PET-OMAD-S (machine-learned potential) run on TaSiC2 (space group P3m1), uniaxial strain ε = +2.25% along [0001] finished: volume = 12 Å³/atom
GGA-PBEsol run on ordered Mg0.5Zn0.5O (space group Pmm2), chemically ordered, Pmm2 finished: volume = 12 Å³/atom
GGA-PBE run on cubic PbTiO3 finished: volume = 13 Å³/atom; vs measured: PbTiO3 (P4mm): volume 12.68 Å³/atom (298 K, diffraction)
LDA run on ordered Ta0.5Nb0.5C (space group P4/mmm) finished: volume = 11 Å³/atom
MS2 run on L12 VIr3 finished: volume = 14 Å³/atom; vs measured: volume 13.85 Å³/atom (diffraction)
PET-OMAD-S (machine-learned potential) run on NbTa5C6 (space group P-3m1) finished: volume = 11 Å³/atom
optB88-vdW run on LiLu4GaS8 (space group F-43m) finished: volume = 23 Å³/atom
GGA-PBEsol run on PbAl2ZrO6 (space group R32), at a pressure of 4.5 GPa finished: volume = 10 Å³/atom
r²SCAN run on Cu6AlBi (space group Pmm2) finished: volume = 14 Å³/atom
GGA-PBE run on Ti3MoRuCo (space group P4mm), ε_biax = +0.5% in the (001) plane finished: volume = 15 Å³/atom
MACE-MPA-0 (machine-learned potential) run on TiVO4 (space group I-4m2), uniaxial strain ε = -2.4% along [001] finished: volume = 12 Å³/atom
r²SCAN run on RuPtCu2Al8 (space group C222), ε_biax = -0.75% in the (001) plane finished: volume = 15 Å³/atom
GGA-PBE run on Al3Te4 (space group Fd-3m) finished: volume = 29 Å³/atom
PBE+U run on KCoF4 (space group Amm2) finished: volume = 16 Å³/atom
GGA-PBEsol run on TaNbCN (space group P-6m2), -1% biaxial strain in the (0001) plane finished: volume = 11 Å³/atom
GGA-PBE run on ordered AlAs0.25Sb0.75 (space group Cm), ε_biax = -1.5% in the (010) plane finished: volume = 28 Å³/atom
PET-OMAD-S (machine-learned potential) run on LiGa (space group Fd-3m) finished: volume = 15 Å³/atom; vs measured: volume 14.67 Å³/atom (diffraction)
LDA run on h-BN (space group P63/mmc) finished: volume = 9 Å³/atom; vs measured: volume 9.04 Å³/atom (diffraction)
GGA-PBE run on CaZrGa2Si2 (space group Imm2) finished: volume = 19 Å³/atom
PET-OMAD-S (machine-learned potential) run on NbSiC2 (space group P3m1) finished: volume = 12 Å³/atom
WC run on Li2AgSb (space group Cmcm), ε_biax = +2.4% in the (001) plane finished: volume = 21 Å³/atom; vs measured: unstrained Li2AgSb (F-43m): volume 17.83 Å³/atom (diffraction)
LDA run on GeSi5 (space group P-3m1) finished: volume = 20 Å³/atom
GGA-PBEsol run on PbTi2SnO6 (space group P4/mmm), at a pressure of 6 GPa finished: volume = 12 Å³/atom
MACE-MPA-0 (machine-learned potential) run on Ni2Cu (space group I4/mmm), ε_biax = +1% in the (001) plane finished: volume = 11 Å³/atom